DFT results

Compound; Symmetry; System; Theory; Result; lab value
SmCd2; No. 191; -; r²SCAN; "density 8.26 g cm⁻³; energy relative to competing phases -38 meV atom⁻¹; electronic density of states at the Fermi level N(E_F) 0.77 per eV per atom"; -
CaAl2S4; I-4; -; r²SCAN; V/N 23.2 A^3/atom; -
BeO; Pnnm; temperature: 300, bands: hse06, carriers: holes, doping: 19; strained cells' stresses (r²SCAN); longitudinal modulus used as AMSET input 432 GPa; -
RbTaO3; No. 38; -; r²SCAN; V/N 13.3 A^3/atom; RbTaO3 (C2/m): volume = 16.53 Å³/atom (diffraction)
Li7LaAl2; P4/mmm; -; the learned potential PET-MAD, at its own relaxed structure and not DFT's; "volume V after geometry optimisation with a machine-learned force field 20.76 A^3/atom; MLIP formation energy (MLIP-relaxed structures) -0.103 eV per atom; energy relative to competing phases from a machine-learning potential at its own optimized geometries 61 meV atom⁻¹"; -
CaCu2Al3; No. 191; -; r²SCAN, from the optical spectrum; ω_p,intra 5.53 eV; -
RbSnF3; No. 161; -; HSE; calculated band gap E_g 4.78 eV; -
Li5Cd; No. 189; -; r²SCAN; e-ph-limited resistivity at room temperature, minimised over current direction 12.92 micro-ohm cm; -
CsRbGeF4; No. 62; -; r²SCAN+rVV10; V/N 20.6 A^3/atom; -
KCdPS4; No. 82; -; HSE; calculated band gap E_g 3.18 eV; -
CdPbBi2; No. 166; -; GGA-PBE; V/N 32.2 A^3/atom; -
CdZnSe2; P3m1; -; r²SCAN+rVV10; calculated minimum vertical gap between the valence and conduction bands 1.13 eV; CdZnSe2 (alloy, F-43m): band gap = 2.1 eV (experimental value quoted from Adachi's 2009 compilation)